Sc2Ni8ZnAu (P-4m2), 1 + 1 superlattice | PBEsol | mean atomic volume 12 Å3/atom
CuCo₂Ti (P4/mmm) | PBEsol | mean atomic volume 11 Å3/atom
wurtzite germanium carbide (P6₃mc) | LDA | mean atomic volume 12 Å3/atom
NdCd (Pm-3m) | PBEsol | mean atomic volume 28 Å3/atom
Ir₃Ru₃V₂ (R3̄m), 1 + 1 superlattice | SOGGA | mean atomic volume 13 Å3/atom
CuV₅ (P4/mmm) | PET-OMAD-S (machine-learned potential) | mean atomic volume 13 Å3/atom
hcp gold (P6₃/mmc) | HSE06 | mean atomic volume 18 Å3/atom [experiment: volume = 17.77 Å³/atom (diffraction)]
Pt₄Ti (R3̄m) | PBEsol | mean atomic volume 15 Å3/atom
wurtzite MgS (P63mc) | PBEsol | mean atomic volume 23 Å3/atom [experiment: MgS (Fm-3m): volume = 17.61 Å³/atom (diffraction)]
Ga₂K₂O₂TeS (Pmm2), 2 + 2 superlattice | PBEsol | mean atomic volume 23 Å3/atom
InTiMg₄ (Amm2) | PET-OMat-S (machine-learned potential) | mean atomic volume 22 Å3/atom
SrBaCs₂Sb₂ (Pmma), 2 + 2 superlattice | PBEsol | mean atomic volume 48 Å3/atom
1T-VSeS (P3m1), 1 + 1 superlattice | r²SCAN+D3(BJ) | mean atomic volume 18 Å3/atom
wurtzite magnesium monoxide (P6₃mc) | r2SCAN | mean atomic volume 12 Å3/atom [experiment: MgO (Fm-3m): volume = 9.34 Å³/atom (diffraction)]
ScRbS₂ (R3m) | HSE06 | mean atomic volume 24 Å3/atom [experiment: ScRbS2 (R-3m): volume = 23.98 Å³/atom (293 K, diffraction)]
SnAg₂AsS₄ (P1) | r2SCAN | mean atomic volume 21 Å3/atom